First-principles data

PBEsol gives Zr$_{2}$CoRh (P4/mmm) a volume of 16.3 A^3/atom.
MS2 gives Mg2NiCu (Fm-3m) a volume of 14.3 A^3/atom.
PET-MAD-S 1.6 (machine-learned potential) predicts that K$_{2}$InScS$_{4}$ (P$\bar{3}$m1) has a volume of 23.5 A^3/atom.
r2SCAN gives PrCoSi (P4/nmm) (remark: doubtful) a volume of 19.4 A^3/atom.
PBEsol predicts that ordered TiSi$_{0.5}$Ge$_{0.5}$O$_{4}$ (I$\bar{4}$m2) has a volume of 10.1 A^3/atom.
HISS predicts that BaSe$_{2}$S (P$\bar{4}$2$_{1}$m) has a volume of 27.8 A^3/atom.
BEEF-vdW predicts that In$_{2}$Al$_{4}$P$_{3}$Sb$_{3}$ (P3m1) (-1% (11$\bar{2}$0) biaxial strain) has a volume of 27.0 A^3/atom.
r2SCAN predicts that Ga$_{2}$SeTe$_{2}$ (Cc) has a volume of 30.3 A^3/atom.
MACE-MPA-0 (machine-learned potential) gives Nb4Au (I4/m) a volume of 18.0 A^3/atom.
r2SCAN gives InGaAl2N4 (P-42m) a volume of 11.8 A^3/atom.
LDA predicts that ScTiCuGa (P4mm) has a volume of 15.4 A^3/atom.
r2SCAN+SOC gives Mo2Si (I4/mcm) a volume of 14.4 A^3/atom.
r2SCAN+SOC gives Zr3In2Al (P4/mmm) a volume of 21.0 A^3/atom.
AM05 gives tetragonal VIr a volume of 13.4 A^3/atom. Measurements on VIr (P4/mmm) find a volume of 14.00 Å³/atom (diffraction).
rVV10 gives ZrS$_{2}$ (zirconium disulphide) (R$\bar{3}$m) (+0.5% (0001) biaxial strain) a volume of 23.4 A^3/atom.
PBEsol gives Mg2GeO4 (Fddd) a volume of 11.1 A^3/atom. Measurements on Mg2GeO4 (Fd-3m) find a volume of 10.01 Å³/atom (diffraction).
HSE06 gives InAl$_{3}$N$_{3}$As (R3m) (+1.5% (0001) biaxial strain) a volume of 14.6 A^3/atom.
PET-MAD-S 1.6 (machine-learned potential) predicts that AlBNP (P3m1) (under uniaxial strain of -1% in the [1$\bar{1}$00] direction) has a volume of 11.4 A^3/atom.
r2SCAN predicts that Sc$_{9}$Hf$_{2}$Zr (Immm) (under uniaxial strain of -1.5% in the [010] direction) has a volume of 23.8 A^3/atom.
r2SCAN predicts that fergusonite LuNbO4 (C2/c) (+1.6% uniaxial strain along [100]) has a volume of 11.9 A^3/atom.
EAM (force field) predicts that Zr$_{4}$NiCu (Cmmm) has a volume of 18.2 A^3/atom.
PBEsol predicts that Sc$_{3}$ZnAl$_{2}$ (P4/mmm) has a volume of 18.5 A^3/atom.
HSE06 predicts that NbVN$_{2}$ (Pmm2) (superlattice, 2/2 stacking) has a volume of 9.5 A^3/atom.
PBEsol0+SOC gives Mg3Zn3Se5Te (P3m1) a volume of 25.0 A^3/atom.
r2SCAN+D3(BJ)-ATM predicts that Sc$_{3}$Cu$_{2}$Zn (P4/mmm) (under uniaxial strain of +0.5% in the [110] direction) has a volume of 17.2 A^3/atom.
MACE-MPA-0 (machine-learned potential) gives LaCoAl (C2/m) a volume of 20.1 A^3/atom.
r2SCAN predicts that Ga6N2Sb3As (P1) has a volume of 20.9 A^3/atom.
MACE-MPA-0 (machine-learned potential) predicts that ZrAgZn4 (F-43m) has a volume of 16.3 A^3/atom.
HSE06 gives NiCuPb2 (P-3m1) a volume of 19.6 A^3/atom.
SevenNet-0 (machine-learned potential) gives HfPbO$_{4}$ (I$\bar{4}$m2) a volume of 15.4 A^3/atom.
r2SCAN gives Ir2SbAsSe2 (P21) a volume of 19.0 A^3/atom.
PBEsol gives Cu2IrGa (P4/mmm) a volume of 12.7 A^3/atom.